DFT results

| Crystal | Symmetry | System | Functional | Remark | Mean atomic volume [Å³/atom] | lab value |
|---|---|---|---|---|---|---|
| Zr2Si | I4/mcm | -2.4% uniaxial strain along [110] | r2SCAN | - | 19.2 | unstrained Zr2Si (I4/mcm): volume = 19.29 Å³/atom (diffraction) |
| rocksalt VN | #225 | pressurized to 4 GPa | r²SCAN-L | - | 8.6 | VN (Fm-3m) at ambient pressure: volume = 8.82 Å³/atom (293 K, diffraction) |
| K2BaMnV2O8 | #164 | - | r2SCAN | - | 14.8 | volume = 15.02 Å³/atom (293 K, diffraction) |
| Au4Cu3 | #139 | - | HISS | doubtful: it relaxed to a cell whose proportions differ from the given one's by over 8% | 15.2 | - |